Computed values

PtSSe (space group Pc) / r²SCAN+rVV10 / volume per atom: 20.9 Å3/atom
GdRuZn2 (space group Fm-3m) / DFT (r2SCAN) / volume per atom: 17.2 Å3/atom
Fe2VO3F3 (space group P1) / r²SCAN+U / volume per atom: 10.8 Å3/atom
full-Heusler Cu2InMn / DFT (r2SCAN) / volume per atom: 14.7 Å3/atom; vs observed: volume 14.80 Å³/atom (diffraction)
FeGa4N5 (space group C2) / r²SCAN+rVV10 / volume per atom: 11.3 Å3/atom
LaO6OsTi (space group F-43m) / DFT (r2SCAN) / volume per atom: 12.7 Å3/atom
CsI5Sn2 (space group I4/mcm) / r²SCAN+rVV10 / volume per atom: 40.5 Å3/atom
Ba2H3NO6 (space group P-62m) / hybrid DFT (HSE06) / volume per atom: 13.4 Å3/atom; vs observed: volume 13.09 Å³/atom (150 K, diffraction)
N3ThV (space group Pnma) / DFT-PBE / volume per atom: 11.7 Å3/atom
AlH4K (space group P4/nbm) / hybrid DFT (HSE06) / volume per atom: 15.7 Å3/atom; vs observed: AlH4K (I41/a): volume 15.62 Å³/atom (diffraction)
FeSSe (space group Pmn21) / DFT (r2SCAN) / volume per atom: 14.9 Å3/atom
Br13Mn7 (space group P1) / r²SCAN+U+rVV10 / volume per atom: 27.0 Å3/atom
In5Pd6 (space group P3m1) / DFT (r2SCAN) / volume per atom: 18.1 Å3/atom
Cu8Na2Se5 (space group I4/mmm) / hybrid DFT (HSE06) / volume per atom: 17.6 Å3/atom
Cs2GeP2 (space group Ibam) / DFT-PBE / volume per atom: 35.6 Å3/atom
AlSiY (space group Cmcm) / DFT (r2SCAN) / volume per atom: 19.6 Å3/atom; vs observed: volume 19.57 Å³/atom (diffraction)
CeCdF6 (space group P21/m) / DFT (r2SCAN) / volume per atom: 12.8 Å3/atom
BiN4PbTh4 (space group P-3m1) / r²SCAN+rVV10 / volume per atom: 22.8 Å3/atom
ThGaSi (space group I41md), no spin / DFT (r2SCAN) / volume per atom: 21.4 Å3/atom
BNaO8S2 (space group P-4) / DFT (r2SCAN) / volume per atom: 12.0 Å3/atom
AlSeCl (space group P21/c) / r²SCAN+rVV10 / volume per atom: 26.3 Å3/atom
InNaO6Te2 (space group Pbca) / r²SCAN+rVV10 / volume per atom: 14.8 Å3/atom; vs observed: volume 14.96 Å³/atom (298 K, diffraction)
SiC (space group R-3m) / DFT-PBE / volume per atom: 11.1 Å3/atom; vs observed: SiC (R3m): volume 10.33 Å³/atom (diffraction)
BiKTe2 (space group R-3m) / DFT-PBE / volume per atom: 38.0 Å3/atom